Simulation summary

r²SCAN+U gives rhombohedral B2BaO6V [R-3] an E_form of -2.83 eV/atom.

r²SCAN+U gives monoclinic Fe2NaO6Tl [P21/m] an atomic volume of 10.6 Å3/atom.

HSE06 predicts that KVMoO6 [P21] has a calculated smallest direct gap of 3.84 eV.

r²SCAN+rVV10 gives orthorhombic Br3KMn [Pnma] an atomic volume of 27.8 Å3/atom.

r²SCAN predicts that orthorhombic CeCrNO2 [Pnma] has a maximum local magnetic moment of 2.18 Bohr magnetons, a saturation magnetization of 0.00 T and a min(E_non-FM) − E_FM of -36 meV per magnetic atom.

r²SCAN+rVV10 predicts that NaOH [P21/m] has an atomic volume of 9.7 Å3/atom. As measured, NaOH (P21/m) has a volume of 10.98 Å³/atom (diffraction).

r²SCAN linear response, mean field gives NiMnS2 [P-3m1] (transition: Curie) a linear-response mean-field estimate of the Curie point of 704 K.

r²SCAN with spin-orbit coupling predicts that Mg4CdTe5 [R3m] has a VBM spin splitting (r2SCAN) of 0.000 meV, a Rashba parameter at the VBM (r2SCAN) of 0.00 eV Å, a r2SCAN spin splitting at the conduction band minimum of 2 meV, a Rashba coupling strength α_R at the bottom of the conduction band in r2SCAN of 0.26 eV Å and a fraction of the CBM spin texture along a single axis (r2SCAN) of 50 %.

HSE06 gives rhombohedral F6PdZn [R-3] a calculated electronic band gap of 3.87 eV.

r²SCAN+rVV10 gives orthorhombic AgBaNO5 [C2221] a calculated electronic band gap of 1.55 eV.

HSE06 gives monoclinic CsSbSe2 [C2/c] a calculated electronic band gap of 2.22 eV.

r²SCAN predicts that monoclinic AgF4Li2 [P21/c] has an E_form of -2.32 eV/atom.

r²SCAN gives orthorhombic Ce3Pd4Si4 [Immm] (remark: the magnetic order is undecided) a net spin moment of 0.00 μB/atom.

r²SCAN predicts that AuBe5-type Ni5Zr has a net spin moment of 0.26 μB/atom.

r²SCAN+U+rVV10 gives tetragonal Cl5TiTl2 [P4/mmm] an E_form of -1.52 eV/atom.

PBE predicts that cubic IrRhTi6 [Pm-3] has a net spin moment of 0.00 μB/atom.

r²SCAN predicts that NaTlMn2O8 [I-4] has a net spin moment of 0.00 μB/atom.

r²SCAN gives hexagonal B2GdOs3 [P6/mmm] a maximum local magnetic moment of 7.08 Bohr magnetons, a saturation magnetization of 0.97 T, a magnitude of the spin polarisation of the Fermi-level density of states of 5 % and a min(E_non-FM) − E_FM of 16 meV per magnetic atom.

r²SCAN predicts that BaO [Cmcm] has an E_form of -2.73 eV/atom. As measured, BaO (Fm-3m) has a formation enthalpy of -548 kJ/mol, or -2.84 eV/atom (quoted experimental value).

HSE06 gives monoclinic BaC2O5 [P2/c] a calculated electronic band gap of 6.57 eV.

r²SCAN predicts that orthorhombic CoGaMn2 [Imm2] has a D_calc of 7.56 g/cm³, an atomisation energy per atom of 3.74 eV/atom and an electronic density of states at the Fermi level N(E_F) of 0.29 per eV per atom.

a test of r²SCAN+U's magnetic order (no splitting calculated) predicts that tetragonal Ca2ClFeO3 [P4/nmm] has a HSE06 mean altermagnetic band splitting of 0.000 eV.

r²SCAN predicts that tetragonal CoFeN2 [I-42d] has a bulk modulus B of 147 GPa.

r²SCAN predicts that UO [R-3m] (no spin) has a D_calc of 15.28 g/cm³, an atomisation energy per atom of 6.40 eV/atom and an electronic density of states at the Fermi level N(E_F) of 2.383 per eV per atom. In the lab, UO (NaCl type, Fm-3m) shows a density of 14.1 g/cm³ (X-ray).